{"formula": "Sc3TiAl2O9", "sg": "P4/mmm", "xc": "SCAN", "remark": "doubtful: it includes the strain energy of another functional's geometry", "formation energy [eV/atom]": -3.2}
{"formula": "HfN", "sg": "No. 194", "xc": "DFT (PBE)", "remark": "doubtful: the k-mesh, or the interpolation on it, may be too coarse", "density of states within about 0.2 eV of the Fermi level [states/eV per atom]": 0.264, "mean Fermi velocity [10⁵ m/s]": 6.523}
{"formula": "Co3PtSi4", "sg": "R3", "xc": "DFT (r2SCAN)", "remark": "doubtful: it includes the strain energy of another functional's geometry", "formation energy [eV/atom]": -0.4}
{"formula": "AlGa2P3", "sg": "No. 44", "case": "shear strain of +2.25% between the [001] and [100] directions", "xc": "DFT (PBE)", "energy relative to the unstrained cell [meV/atom]": 2.072, "shear stress [GPa]": 1.413}
{"formula": "V2CaGeO6", "sg": "No. 9", "xc": "DFT (r2SCAN)", "largest spin moment on one atom [μB]": 2.020}
{"formula": "Al2GaB2As5", "sg": "No. 44", "xc": "DFT (r2SCAN)", "volume [Å³/atom]": 19}
{"formula": "Ba2ZrPbO6", "sg": "P4/mmm", "case": "on the lattice of Ba2ZrTiO6", "xc": "DFT (PBE)", "mean distance to the nearest neighbour [Å]": 2.220, "mean distance from the Pb site to its 6 nearest neighbours [Å]": 2.092}
{"formula": "IrW3Ti4Si8", "sg": "No. 6", "xc": "DFT (PBEsol)", "shortest distance from Ir to its first shell of neighbours [Å]": 2.476, "longest distance from Ir to its first shell of neighbours [Å]": 2.595}
{"formula": "CoIr", "sg": "No. 166", "case": "-1.5% isotropic strain within the (0001) plane", "xc": "DFT (PBE)", "remark": "not the ground state", "density of states within about 0.2 eV of the Fermi level [states/eV per atom]": 1.420, "mean Fermi velocity [10⁵ m/s]": 3.811, "spin polarisation near the Fermi level [%]": -9.42, "largest spin moment on one atom [μB]": 1.520, "energy relative to the unstrained cell [meV/atom]": 12.30, "mean in-plane stress, positive in tension [GPa]": -10.42}
{"formula": "SnSb2Te4", "case": "2D form, strained +1.5% along both in-plane axes", "xc": "DFT (PBE)", "hole mass (harmonic mean over directions) [m_e]": 0.435}
{"formula": "PtRuBe2", "sg": "No. 123", "case": "external pressure of 8 GPa", "xc": "PW91", "volume [Å³/atom]": 11}
{"formula": "KSb2", "sg": "No. 12", "case": "same cell size and shape as RbSb2", "xc": "DFT (r2SCAN)", "mean distance to the nearest neighbour [Å]": 3.179, "mean distance from the K site to its 11 nearest neighbours [Å]": 4.000}
{"formula": "Ta2O5", "sg": "No. 55", "case": "-3% isotropic strain within the (001) plane", "xc": "PBE0", "calculated band gap [eV]": 5.2, "expt.": "unstrained Ta2O5 (Amm2): band gap = 4.0 eV (powder, diffuse reflectance)"}
{"formula": "Sc2Nb2CN3", "sg": "R-3m", "case": "-2% biaxial strain in the (0001) plane", "xc": "DFT (PBEsol)", "lattice constant a [Å]": 3.089, "lattice constant c [Å]": 31.25, "density [g/cm³]": 6.360, "mean distance to the nearest neighbour [Å]": 2.184, "shortest distance from Nb to its first shell of neighbours [Å]": 2.157, "longest distance from Nb to its first shell of neighbours [Å]": 2.180}
{"formula": "Nb3TiCN3", "sg": "No. 123", "xc": "DFT (PBEsol)", "volume [Å³/atom]": 10}
{"formula": "ZrHf4Se10", "sg": "No. 164", "case": "+2.4% isotropic strain within the (0001) plane", "xc": "PBE+D3(BJ)", "lattice constant a [Å]": 3.812, "lattice constant c [Å]": 30.04, "density [g/cm³]": 7.008, "mean distance to the nearest neighbour [Å]": 2.689, "shortest distance from Hf to its first shell of neighbours [Å]": 2.686, "longest distance from Hf to its first shell of neighbours [Å]": 2.687}
{"formula": "MnZnTe2", "sg": "No. 47", "case": "same cell size and shape as CdMnTe2", "xc": "DFT (PBEsol)", "density of states within about 0.4 eV of the Fermi level [states/eV per atom]": 0.294, "largest spin moment on one atom [μB]": 3.973}
{"formula": "Ag5Ge2", "sg": "No. 166", "case": "+1% isotropic strain within the (10-10) plane", "xc": "DFT (PBEsol)", "lattice constant a [Å]": 4.429, "lattice constant c [Å]": 21.92, "density [g/cm³]": 9.057, "mean distance to the nearest neighbour [Å]": 2.666, "shortest distance from Ag to its first shell of neighbours [Å]": 2.636, "longest distance from Ag to its first shell of neighbours [Å]": 3.467}
{"formula": "Bi2Te", "sg": "P-3m1", "case": "+0.75% biaxial strain in the (0001) plane", "xc": "DFT (LDA)", "energy relative to the unstrained cell [meV/atom]": 0.545, "mean in-plane stress, positive in tension [GPa]": 0.300}
{"formula": "L12 Zn3Mn", "case": "same cell size and shape as VZn3", "xc": "PBE+SOC", "magnetic moment [μB/atom]": 0.7}
{"formula": "Re2S3Se", "sg": "No. 156", "xc": "DFT (r2SCAN)", "density of states at the Fermi level [states/eV per atom]": 0.714, "spin polarisation near the Fermi level [%]": 43.66, "largest spin moment on one atom [μB]": 0.624}
{"formula": "TaGa", "sg": "P4/mmm", "xc": "PW91", "formation energy [eV/atom]": -0.1}
{"formula": "PtZrGe", "sg": "No. 216", "xc": "PET-MAD-S 1.6+D3(BJ) (machine-learned potential)", "bulk modulus [GPa]": 150}
{"formula": "Al2Ga4PAs5", "sg": "No. 8", "xc": "PET-OMat-S (machine-learned potential)", "bulk modulus [GPa]": 64}
{"formula": "ZnCoTe2", "sg": "No. 115", "xc": "B3LYP", "magnetic moment [μB/atom]": 0.0}
{"formula": "beta-quartz SiO2", "case": "+1% [0001] uniaxial strain", "xc": "PET-MAD-S 1.6 (machine-learned potential)", "volume [Å³/atom]": 14, "expt.": "unstrained SiO2 (P6222): volume = 13.23 Å³/atom (diffraction)"}
{"formula": "NaCsI2", "sg": "No. 164", "xc": "MACE-MPA-0 (machine-learned potential)", "formation energy [eV/atom]": -1.5}
{"formula": "InGaAl2O6", "sg": "R3", "case": "-1% uniaxial strain along [0001]", "xc": "DFT (r2SCAN)", "mean transverse strain [%]": 0.211}
{"formula": "Pt3FeB4", "sg": "No. 6", "xc": "PET-OMat-S (machine-learned potential)", "bulk modulus [GPa]": 242}
{"formula": "VTa5C6", "sg": "No. 164", "case": "+3% [11-20] uniaxial strain", "xc": "DFT (PBE)", "volume [Å³/atom]": 11}
{"formula": "Sr2HfTiO6", "sg": "I4/m", "xc": "MACE-MPA-0 (machine-learned potential)", "lowest optical phonon at the zone centre (negative if imaginary) [cm⁻¹]": -39.66}
{"formula": "Ni2NBr", "sg": "No. 156", "case": "external pressure of 15 GPa", "xc": "r2SCAN+rVV10", "calculated band gap [eV]": 0.0}